Calculated properties

## CrMoCN (space group R3m, no. 160)
SevenNet-0 (machine-learned potential) results
average volume per atom: 10 Å^3/atom

## SrAl2Si2 (space group P-3m1)
vdW-DF-C09 results
average volume per atom: 22 Å^3/atom

## AlB<sub>3</sub>N<sub>4</sub> (space group Amm2, no. 38), at 1 gigapascals
rVV10 results
remark: doubtful
reciprocal of the direction-averaged inverse hole effective mass: 1.352 m₀

## SnTiO3 (space group Amm2)
DFT (PBE) results
average volume per atom: 13 Å^3/atom

## BiSbTe<sub>3</sub>, ultrathin sheet
SCAN results
conduction band minimum below the vacuum level: 4.3 eV

## vacancy-ordered double perovskite cesium hexachlorostannate(IV), -1% isotropic strain within the (001) plane
DFT (PBEsol) results
remark: without LO-TO splitting
highest optical phonon frequency at Γ: 283 1/cm
measured: unstrained Cs2SnCl6 (vacancy-ordered double perovskite, Fm-3m): highest zone-centre phonon 308 cm⁻¹ (powder, Raman spectroscopy)

## ordered PbHgS<sub>1.75</sub>Se<sub>0.25</sub> (space group Cm, no. 8)
DFT (PBEsol) results
remark: doubtful
conduction-band effective mass: 0.35 m₀

## W<sub>2</sub>Mo intermetallic (space group P-3m1, no. 164), +0.75% isotropic strain within the (0001) plane
DFT (PBEsol) results
mean density of states in a window of roughly ±0.2 eV centred on E<sub>F</sub>: 0.502 states/eV per atom
mean Fermi speed: 7.789 10⁵ m/s
E<sub>strained</sub> − E<sub>unstrained</sub>: 2.942 meV/atom
mean in-plane stress (negative in compression): 3.989 GPa

## lead titanium tin oxide (Pb<sub>2</sub>TiSnO<sub>6</sub>) (space group P4/mmm, no. 123)
DFT (PBE) results
crystallographic density D<sub>x</sub>: 8.475 g/cm3
average distance from each atom to its closest neighbor: 2.155 Å
unit-cell parameter a: 4.058 Å
c lattice constant: 8.055 Å
average distance from the Ti site to its 6 nearest neighbors: 1.998 Å

## ordered Sc<sub>0.25</sub>In<sub>0.25</sub>Al<sub>0.5</sub>N (space group P3m1, no. 156), -2% isotropic strain within the (10-10) plane
DFT (PBEsol) results
remark: without LO-TO splitting
highest optical phonon frequency at Γ: 769 1/cm

## ordered Al<sub>0.5</sub>In<sub>0.5</sub>P<sub>0.5</sub>As<sub>0.5</sub> (space group R3m, no. 160)
DFT-LDA results
calculated lowest direct band-gap energy E<sub>dir</sub>: 0.829 eV

## Pt6GeSi2 (space group P-6)
DFT (PBE) results
mean density of states in a window of roughly ±0.2 eV centred on E<sub>F</sub>: 0.203 states/eV per atom

## calcium lead titanium oxide (CaPbTi<sub>2</sub>O<sub>6</sub>) (space group Pmm2, no. 25)
SevenNet-0 (machine-learned potential) results
remark: doubtful: it relaxed to a cell whose proportions differ from the given one's by over 8%
bulk modulus B<sub>0</sub>: 66 GPa

## alpha′-Ag3In (space group Pm-3m)
r2SCAN meta-GGA results
mean Fermi speed: 12.65 10⁵ m/s

## KSrCO<sub>3</sub>F (space group P-6m2, no. 187), +1% isotropic strain within the (0001) plane
DFT (PBEsol) results
average volume per atom: 16 Å^3/atom
measured: unstrained KSrCO3F (P-6m2): volume 16.07 Å³/atom (293 K, diffraction)

## Cu2NiPbS4 (space group I-4), +0.8% uniaxial strain along [001]
DFT (PBEsol) results
unit-cell parameter a: 5.401 Å
c lattice constant: 10.48 Å
crystallographic density D<sub>x</sub>: 5.660 g/cm3
average distance from each atom to its closest neighbor: 2.252 Å
d<sub>min</sub>(S–first shell): 2.171 Å
longest center-to-vertex distance in the S coordination polyhedron: 2.266 Å